HgNO3 (P21): calculated and measured properties

Volume: calculated: r2SCAN+rVV10 14.61 Å³/atom; r2SCAN meta-GGA 15.44 Å³/atom; HSE06+D3 15.55 Å³/atom; rev-vdW-DF2 15.63 Å³/atom | expt.: 15.12 Å³/atom (diffraction)